Calculated properties

With vdW-DF3-opt2, we obtain for orthorhombic Na2SiO3 (Cmc21) a calculated VBM–CBM gap of 3.89 eV.
With PBE0, we obtain for cubic EuTiO3 a cell volume per atom of 11.8 Å^3/atom. Measurements on it find a volume of 11.91 Å³/atom (diffraction).
With r²SCAN+rVV10, we obtain for tetragonal Pb2MnO4 (P-421c) (remark: in its own antiferromagnetic order) a magnetic moment per atom of 0.00 μ_B/atom.
With an optimally tuned hybrid with spin-orbit coupling, we obtain for Ruddlesden-Popper Ba3Zr2S7 (P42/mnm) (structure relaxed with r2SCAN+rVV10) a calculated smallest valence-to-conduction band separation at the same k-point of 1.98 eV. Experiment gives Ba3Zr2S7 (P42/mnm) a band gap of 1.28 eV (single crystal, 295 K, photoluminescence peak).
With RPA, we obtain for NiAs-type PtSn (P63/mmc) (at the r²SCAN equilibrium geometry) (remark: from white Sn) a formation energy per atom of -0.66 eV per atom. In experiments on PtSn (P63/mmc), the formation enthalpy is -117.2 kJ/mol (298 K, direct calorimetry).
With HSE06, we obtain for monoclinic SrMgF4 (P21) a cell parameter a of 7.564 Å, a b lattice parameter of 16.921 Å, a lattice parameter c of 7.820 Å and an angle β between lattice vectors a and c of 104.89 degrees.
With revTPSS, we obtain for BiSeI (Pnma) a cell volume per atom of 33.1 Å^3/atom. In experiments on BiSeI (Pnma), the volume is 32.34 Å³/atom (293 K, diffraction).
Calculations on B11 TiAg (P4/nmm) with BEEF-vdW yield a formation energy per atom of -0.04 eV per atom. When it is measured, the formation enthalpy is -3.199 kJ/mol (powder, direct synthesis calorimetry).
Calculations on gamma-CuBr (F-43m) with PBEsol yield a cell volume per atom of 21.8 Å^3/atom. Experimentally, it has a volume of 23.09 Å³/atom (diffraction).
Calculations on monoclinic Bi3O4Cl (C2/c) with HSE06+D3 yield a calculated VBM–CBM gap of 3.58 eV. In experiments on it, the optical gap is 2.79 eV (at an unstated temperature, on a powder).
Calculations on AgSbO3 (Fd-3m) with r²SCAN+rVV10 yield a formation energy per atom of -1.20 eV per atom.
With SCAN, we obtain for monoclinic H3PO4 (P21/c) a formation energy per atom of -1.64 eV per atom. Experimentally, it has a formation enthalpy of -1284.4 kJ/mol, or -1.664 eV/atom (298 K).
Calculations on A15 Mo3Ga (Pm-3n) with PBE yield a cell volume per atom of 15.3 Å^3/atom. Measurements on Mo3Ga (Pm-3n) find a volume of 15.05 Å³/atom (35 K, diffraction).
With r²SCAN0, we obtain for cubic Si3N4 (at the r²SCAN equilibrium geometry) a calculated VBM–CBM gap of 5.89 eV. As measured, it has a band gap of 4.8 eV (c (cubic)).
With r²SCANh, we obtain for NbSbO4 (Pna21) a calculated VBM–CBM gap of 3.70 eV. In experiments on it, the band gap is 3.1 eV (powder).
Calculations on Nb with AM05 yield a cell volume per atom of 17.5 Å^3/atom. In experiments on it, the volume is 18.56 Å³/atom (diffraction).